compound, space group, case, theory, remark, result, observed
BaSrZr2SeS5, P21/m, -, "r²SCANh, of the electrons alone, at long wavelengths", -, birefringence 0.285; refractive index 2.546, -
Sn2CuCo2Hf2Li, "R3m, no. 160", -, HSE06, -, theoretical band gap 0.79 eV, -
WMoTe4, P-6m2, carriers: holes, "PBEsol, with HSE06's band energies", -, "acoustic phonons' share of the holes' resistance, to the nearest 5% 5 %; holes' density-of-states mass on HSE06's bands 0.59 mₑ", -
As5Te4, P-3m1, (01-12) surface, r²SCAN+rVV10, -, work function 4.62 eV, -
VHgO3, "P-1, no. 2", -, HSEsol, -, volume 14.1 Å³ per atom, -
inverse spinel nickel manganite, "P4_122, no. 91", -, r²SCAN+U, -, volume 10.6 Å³ per atom, NiMn2O4 (Fd-3m): volume 10.77 Å³/atom (diffraction)
Zn2Be5Cu2Ni5, "Pmm2, no. 25", -, r2SCAN, the magnetic order is undecided, largest atomic moment 0.12 μB; magnetisation 0.01 T; size of the spin polarisation at Fermi level 2 %; lead of parallel spins over the best other order 0.0 meV per magnetic atom, -
vanadyl arsenate, "Pnma, no. 62", -, r²SCAN+U, -, magnetic moment 0.00 μB per atom, -
Be7SiN6, "Pmm2, no. 25", temperature: 300, "Boltzmann equation in PET-MAD, on a structure that the potential relaxed and DFT didn't", -, share of the lattice thermal conductivity that is tunnelling between modes at 300 K by the Boltzmann equation in a learned potential 1.99 %; share of the heat-carrying phonons' scattering that is by four-phonon collisions at 300 K by the Boltzmann equation in a learned potential 4.6 %; free path beyond which half of the heat is carried at 300 K by the Boltzmann equation in a learned potential 40.2 nm; lattice thermal conductivity along a at 300 K by the Boltzmann equation in a learned potential 51.77 W/(m K); lattice thermal conductivity along b at 300 K by the Boltzmann equation in a learned potential 24.44 W/(m K); lattice thermal conductivity along c at 300 K by the Boltzmann equation in a learned potential 32.06 W/(m K), -
V9CN8, "P-6m2, no. 187", spin-orbit: if heavy, r2SCAN, -, "resistivity at 300 K of a square wire 8 nm wide in r2SCAN, with any correction for spin-orbit coupling 46.3 μΩ cm", -
Ni2SmSi2, "I4/mmm, no. 139", "(105) face, nonmagnetic calculation", PBEsol, -, surface energy 1.80 J/m², -
calcium monocarbide, "Cmcm, no. 63", -, r2SCAN, -, formation energy -0.19 eV per atom, -